Computed values

WC run on Fe2AlB2 [Cmmm], +3.6% uniaxial strain along [100] finished: magnetic moment = 0.50 Bohr magnetons per atom [experiment: unstrained Fe2AlB2 (orthorhombic Fe2AlB2 type, Cmmm): saturation moment per atom 0.5 μB (powder, SQUID magnetometry)]
PBEsol run on Ga2Al2N3P [Cm], ε = +2% along [001], all other strain components zero finished: DOS within ~0.2 eV of E_F = 0.043 states/eV per atom, strain energy per atom = 3.634 meV/atom, uniaxial normal stress (compression negative) = 4.461 GPa
HSE06 run on Sr2ScRuO6 [P-1] finished: maximum spin magnetic moment on a single atom = 2.139 μ_B [experiment: Sr2ScRuO6 (P21/c): ordered moment 1.97 μB (for Ru, 3 K, neutron powder diffraction)]
r2SCAN run on La4PdO7 [C2/m], uniaxially strained by +1% along [001] finished: strain energy per atom = 0.478 meV/atom, uniaxial normal stress (compression negative) = 1.163 GPa